PtVSi (P63/mmc), (10-10) surface, 14.6 Å film by DFT-PBEsol → work function 5.06 eV
ordered Hf0.5Ti0.5C (R-3m, rhombohedral), neutral H at an interstitial site, 28-atom cell by rSCAN → electronic DOS in a window of about ±0.4 eV centered on the Fermi energy 0.140 states/eV per atom
potassium palladium(II) chloride (K2PdCl4) (P4/mmm, tetragonal), neutral Cl vacancy defect, under +0.75% of biaxial strain in the (001) plane, 28-atom cell by DFT-PBEsol → mean outward relaxation of the nearest neighbours around the defect 0.112 angstrom, maximum host-atom displacement 0.222 angstrom
half-Heusler ZrPdSn by MACE-MPA-0 (machine-learned potential) → cell volume per atom 21.8 Å3/atom; vs measured: volume = 21.05 Å³/atom (diffraction)